First-principles data

1. CuPt-ordered GaAlAs₂, (112̄0)-oriented surface, 6.0 Å film: HSE06@PBE calculated band gap 0.94 eV
2. Ni₃Sn₂ (Pnma, No. 62), (100)-oriented surface, 14.1 Å film: GGA-PBEsol density of electronic states g(E) within roughly 0.2 eV on either side of the Fermi level 0.706 states/eV per atom
3. Sn₂S₃Se, Zr at the Sn position (next to 5 S and 1 Se) in a sheet, 1 in 12: GGA-PBEsol calculated largest energy gap near the Fermi level 0.641 eV, calculated energy gap between occupied and unoccupied states 0.641 eV
4. LiAg (P6₃/mmc, No. 194), (101̄0)-oriented surface, 5.1 Å film: GGA-PBEsol electron work function 3.45 eV
5. hexagonal Na₃Bi (P6₃/mmc, No. 194), (0001)-oriented surface, 4.8 Å film: GGA-PBEsol calculated minimum direct energy gap 0.176 eV [observed: Na3Bi (P63/mmc): band gap = 0.36 eV (film, 1 layer, 5 K, scanning tunnelling spectroscopy)]
6. AlYO3 (P3m1), (11-20) surface, 5.0 Å film: GGA-PBEsol average nearest-neighbour interatomic distance 1.844 Å, separation of the film's two opposite outermost atomic planes 5.205 Å, shortest nearest-neighbor distance 1.696 Å
7. delta-GaSe (P6₃mc, No. 186), two-dimensional crystal, 3 layers: r2SCAN+D3(BJ) cleaving energy 0.26 J/m²
8. Sn₂GeSe₆ (C2/m, No. 12), two-dimensional crystal, 2 layers: PBE+D3 E_vac − E_CBM 5.51 eV